Simulation summary

Q: What does r²SCAN give for Ta5VRhSb (Pmm2)?
A: The density of states within about 0.2 eV of the Fermi level is 0.944 states/eV per atom, the spin polarisation near the Fermi level is 18.69 %, the shear modulus (Hill average) is 85.32 GPa, the Young's modulus (Hill average) is 224.5 GPa, the largest spin moment on one atom is 1.220 μB and the Poisson's ratio (Hill average) is 0.316.

Q: What does HSE give for IrSbP (P21/c) (under biaxial strain of -0.8% in the (001) plane)?
A: The calculated band gap is 1.47 eV.

Task: estimate the LDA result for Co6BaAs2 (P4/mmm).
Answer: density of states within about 0.2 eV of the Fermi level 1.116 states/eV per atom, spin polarisation near the Fermi level -20.47 % and largest spin moment on one atom 1.591 μB

In experiments on Mn5B2Si (I4/mcm), the band gap is 0 eV (metallic, no gap).
Q: What does SCAN+rVV10 give for Mn5B2Si (I4/mcm)?
A: The calculated band gap is 0.00 eV.

Q: What does r2SCAN+rVV10 give for Nb3Se2Te4 (P-6m2)?
A: The formation energy is -0.64 eV per atom.

Q: What does GW (G0W0@r2SCAN) give for KAgO2 (Pmmm)?
A: The calculated smallest direct gap is 3.146 eV.

Task: estimate the r2SCAN+rVV10 result for In2Pd5 (Cccm).
Answer: formation energy -0.49 eV per atom

Experimentally, TiNa2F6 (hexagonal, P-3m1) has a density of 2.78 g/cm³.
Q: What does GGA-PBEsol give for TiNa2F6 (P-31m)?
A: The density is 2.959 g/cm³, the mean distance to the nearest neighbour is 1.974 Å, the lattice constant a is 5.398 Å, the lattice constant c is 4.622 Å and the mean distance from the Ti site to its 6 nearest neighbours is 1.881 Å.

Q: What does BEEF-vdW give for CO2 (Pa-3)?
A: The formation energy is -1.43 eV per atom.

Task: estimate the rSCAN result for TiHfGe2O8 (I-4) (biaxially strained by +1.6% in the (001) plane, cell otherwise fixed).
Answer: energy relative to the unstrained cell 9.334 meV/atom and mean in-plane stress, positive in tension 9.727 GPa

Q: What does optB88-vdW give for C2Sb2O6S2 (C2/c) (at 6 GPa)?
A: The hole mass (harmonic mean over directions) is 0.657 m_e.

Q: What does r²SCAN give for Nb4Ta2Mo (C2/m)?
A: The density is 11.15 g/cm³, the mean distance to the nearest neighbour is 2.775 Å, the lattice constant a is 10.35 Å, the lattice constant b is 3.271 Å, the lattice constant c is 7.391 Å and the β of the conventional cell is 99.06 °.

Q: What does r²SCAN give for Ag2MgSiO4 (I-4) (at 4 GPa)?
A: The volume is 12.5 Å³ per atom.

Q: What does GGA-PBEsol give for CsAsH4 (C2)?
A: The hole mass (harmonic mean over directions) is 0.700 m_e.

Task: estimate the r²SCAN result for Cd3Mg2S3Te2 (R3m).
Answer: elastic Debye temperature 212.3 K

Q: What does r²SCAN give for Zn4CdMgS6 (Cm)?
A: The hole mass (harmonic mean over directions) is 0.532 m_e.

Q: What does r²SCAN give for RuBiK2O6 (Fm-3m) (remark: doubtful: two programs disagree under PBEsol)?
A: The bulk modulus is 56 GPa.

Task: estimate the GGA-PBEsol result for VPbO3 (P4/mmm).
Answer: bulk modulus 205 GPa

Task: estimate the GGA-PBEsol result for Cu2SrO3 (Pmmn) (under biaxial strain of +1.6% in the (010) plane).
Answer: volume 13.4 Å³ per atom

Task: estimate the GGA-PBEsol result for Pd3Se4 (Fd-3m) (constrained to the Mn3Se4 lattice).
Answer: Poisson's ratio (Hill average) 0.445, longitudinal speed of sound in a polycrystal 4.245 km/s, transverse speed of sound in a polycrystal 1.333 km/s and elastic Debye temperature 166.9 K

Q: What does vdW-DF2 give for In3Rh4Mg (Cmmm) (constrained to the MgRh4Al3 lattice)?
A: The density of states within about 0.2 eV of the Fermi level is 0.156 states/eV per atom.

Task: estimate the TM result for VCuO2 (P63/mmc) (on the lattice of ScCuO2).
Answer: net magnetic moment 0.50 μB per atom

Task: estimate the HSE result for SiSn (P3m1) (-0.75% biaxial strain in the (0001) plane).
Answer: calculated smallest direct gap 1.161 eV

Task: estimate the HSE result for monoclinic BiBaO3 (C2/m) (3 GPa).
Answer: calculated band gap 0.95 eV